According to MACE-MPA-0 (machine-learned potential), Rb2CuSbCl6 [P-3m1] (under 3 GPa) has a volume of 26 Å³/atom.
At the DFT-r2SCAN level, hexagonal-diamond Ge shows a volume of 23 Å³/atom. In the lab, Ge (Fd-3m) shows a volume of 22.63 Å³/atom (298 K, diffraction).
According to DFT-PBEsol, natrotantite (Na2Ta4O11) has a volume of 12 Å³/atom. Experiment gives it a volume of 11.92 Å³/atom (293 K, diffraction).
According to DFT-PBE, TaVS5 [I4mm] (under 2 GPa) has a volume of 31 Å³/atom.
At the PBE+D3(BJ) level, Li2TaNbN2Cl2 [P-6m2] shows a volume of 13 Å³/atom.
At the optB88-vdW level, Au3CuSn4 [C2/m] (-2% (001) biaxial strain) shows a volume of 23 Å³/atom.
At the DFT-PBE level, AlWRu [I4mm] (under 16 GPa) shows a volume of 14 Å³/atom.
At the SCAN level, B2 LuAu (-3% (111) biaxial strain) shows a volume of 20 Å³/atom. As measured, unstrained LuAu (Pm-3m) has a volume of 21.35 Å³/atom (diffraction).
At the DFT-PBE level, AlNbO4 [Cmmm] (+1% (001) biaxial strain) shows a volume of 11 Å³/atom.
At the rev-vdW-DF2 level, α-GeS shows a volume of 21 Å³/atom. In experiments on it, the volume is 20.48 Å³/atom (diffraction).
At the DFT-PBE level, calcite-type FeBO3 [R-3c] shows a volume of 9 Å³/atom. In the lab, it shows a volume of 8.95 Å³/atom (diffraction).
According to AM05, KLaNBr [R3m] has a volume of 25 Å³/atom.